- Mg2SnTiO6 (space group Pmm2): r2SCAN CBM effective mass 0.49 m_e
- tetradymite-type Bi2SeTe2 (space group R-3m): PBE+D3(BJ) formation energy -0.30 eV per atom; vs experimental value: formation enthalpy = -102 kJ/mol (at 298 K, by electromotive force measurements)
- Ge7Si3 (space group R3m): PBEsol (remark: doubtful: it includes the strain energy of another functional's geometry) formation energy 0.02 eV per atom
- tantalum diselenide (TaSe2) (space group P6_3/mmc): PBE+D3(BJ) DOS within ~0.2 eV of EF 0.812 states/eV per atom
- rock-salt VC (space group Fm-3m), -0.8% biaxial strain in the (001) plane: GFN1-xTB (tight binding) total energy per atom referenced to zero strain 1.272 meV atom⁻¹, half-trace of the in-plane stress tensor (compression negative) -3.775 GPa
- La2ScAlO6 (space group R-3), +2% biaxial strain in the (0001) plane, other dimensions held: PBEsol (remark: doubtful) CBM effective mass 2.25 m_e
- La4PdNiO8 (space group C2/m): PBEsol (remark: not the ground state; doubtful: it includes the strain energy of another functional's geometry) formation energy -2.58 eV per atom
- SbTe4 (space group P4/mcc): PBE formation energy 0.06 eV per atom